At the r2SCAN+rVV10 level, Cl2F2Sn in I4/mmm, No. 139 shows a cell volume per atom of 24 A^3/atom.
At the DFT-r2SCAN level, CoGa5U in P4/mmm, No. 123 shows a cell volume per atom of 17 A^3/atom. In the lab, it shows a volume of 17.24 Å³/atom (diffraction).
According to r2SCAN+D4, 1T-SiTe2 has a cell volume per atom of 28 A^3/atom.
At the DFT-r2SCAN level, F3La in P6_3/mmc, No. 194 shows a cell volume per atom of 14 A^3/atom. As measured, it has a volume of 13.70 Å³/atom (diffraction).
According to DFT-r2SCAN, Ge2Ni4Y in P4_2/mnm, No. 136 has a cell volume per atom of 14 A^3/atom.
At the DFT (LDA) level, CoNiP in Pnma, No. 62 shows a cell volume per atom of 10 A^3/atom.
At the DFT-r2SCAN level, CdF6Zr in R-3, No. 148 shows a cell volume per atom of 17 A^3/atom.
According to DFT-r2SCAN, FN3Ta2 in C2/m, No. 12 has a cell volume per atom of 14 A^3/atom.
According to DFT-r2SCAN, CuKNb2O6 in C2/m, No. 12 (non-spin-polarized) has a cell volume per atom of 15 A^3/atom.
According to DFT-r2SCAN, AuBa3H5 in P6_3/mmc, No. 194 has a cell volume per atom of 20 A^3/atom.
At the DFT-r2SCAN level, Na2O3P in C2/m, No. 12 shows a cell volume per atom of 13 A^3/atom.
At the r2SCAN+rVV10 level, BaSe3TeZr2 in I4/mmm, No. 139 shows a cell volume per atom of 28 A^3/atom.